DFT (r2SCAN) gives TaFeB (space group P-62m, no. 189) an incompressibility of 263 GPa.

the RPA on the bulk modulus (on r2SCAN's orbitals) predicts that AgIn3P2Se2 (space group P-4m2, no. 115) has a bulk modulus K calculated within the RPA of 63.4 GPa.

DFT (r2SCAN) gives MgMnTe2 (space group I-42d, no. 122) a ΔEf of -0.82 eV/atom.

the RPA on formation and cohesion (on r2SCAN's orbitals) gives GaF3 (space group R-3c) a RPA-calculated E_form of -2.81 eV/atom and an E_coh (RPA) of 4.04 eV/atom. Experiment gives GaF3 (R-3c) a formation enthalpy of -1163 kJ/mol (298 K) and a cohesive energy of 4.35 eV per atom (heats of formation).

hybrid DFT (HSE06) predicts that NaSb3O4I2 (space group Amm2, no. 38) has a theoretical direct band gap of 2.68 eV.

r2SCAN+rVV10 gives Si2Te (space group Cmcm, no. 63) a net spin moment of 0.00 Bohr magnetons per atom.

OFR2 gives Fe3Al (space group Fm-3m, no. 225) a maximum local moment m_max of 2.42 Bohr magnetons, a magnetic polarization J of 1.54 T, a spin polarization ratio at the Fermi energy (absolute value) of 43 % and a min(E_non-FM) − EFM of 48 meV per magnetic atom. In experiments on Fe3Al (Fm-3m), the ordered moment is 2.14 μB (D03, for Fe, the other Fe site, not Fe1) and the saturation magnetisation is 1.4 T.

the RPA on the bulk modulus (on r2SCAN's orbitals) gives B2 ScMg (space group Pm-3m, no. 221) a bulk modulus K calculated within the RPA of 52.6 GPa.

DFT (r2SCAN) gives GdTaC2 (space group R-3m, no. 166) (remark: the magnetic order is undecided) a net spin moment of 0.00 Bohr magnetons per atom.

DFT (r2SCAN) predicts that HoTiSi (space group P4/nmm, no. 129) has an incompressibility of 97 GPa.

hybrid DFT (HSE06) predicts that YAlTeO6 (space group P-31c, no. 163) has a theoretical direct band gap of 5.81 eV.

r2SCAN+rVV10 predicts that KReO4 (space group P21/c) has an average volume per atom of 17.3 A^3/atom. As measured, KReO4 (I41) has a volume of 16.84 Å³/atom (diffraction).

DFT (r2SCAN) predicts that Sr2Ga3 (space group Immm) has a ΔEf of -0.43 eV/atom.

DFT (r2SCAN) predicts that ZrInSn (space group I41/amd, no. 141) has an average volume per atom of 22.7 A^3/atom.

r2SCAN+DMFT at 600 K gives BaCrN2 (space group Cmce, no. 64) a relative DMFT spectral weight of the magnetic ions at the poorer gap edge (taken as 0 for no gap or a gap set by a wide band) of 0.00 %.

r2SCAN+rVV10 predicts that a (210) slab of Pb5ZrTi4O15 (space group P4, no. 75) has a surface energy of 1.05 J/m2.

the RPA on a second structure type (on r2SCAN's orbitals) predicts that RbHgBi (space group P63/mmc, no. 194) has a ΔE_RPA (half-Heusler) of 194 meV/atom and an abs(E_RPA − E_RPA(half-Heusler)) of 194 meV/atom.

DFT (r2SCAN) gives SrMg2O3 (space group Cmc21, no. 36) a density ρ of 3.57 g/cm³ and a crystal binding energy relative to isolated atoms of 5.14 eV/atom.

r2SCAN+rVV10 predicts that palmierite-type Sr3V2O8 has a ΔEf of -3.18 eV/atom.

AMSET (on r2SCAN's bands) gives Zn2SnSiP4 (space group I-4, no. 82) an electron mobility in the cell of 289.7 cm² V⁻¹ s⁻¹ and a μp in the cell of 179.2 cm² V⁻¹ s⁻¹.

r2SCAN+rVV10 predicts that Ba2Pd(AsO4)2 (space group C2/m, no. 12) has an average volume per atom of 17.2 A^3/atom.

the RPA on the volume (on r2SCAN's orbitals) predicts that NaYCl4 (space group P-1, no. 2) has a RPA atomic volume of 24.36 A^3/atom.

DFT (r2SCAN) predicts that Rh3Zn5 (space group Cmmm) has a density ρ of 9.86 g/cm³, an energy relative to competing phases of 3 meV/atom, a crystal binding energy relative to isolated atoms of 3.39 eV/atom and an electronic density of states at the Fermi level N(EF) of 0.25 per eV per atom.

DFT (r2SCAN) predicts that AgCuGa2O4 (space group P-6m2, no. 187) has a theoretical bandgap energy of 0.60 eV.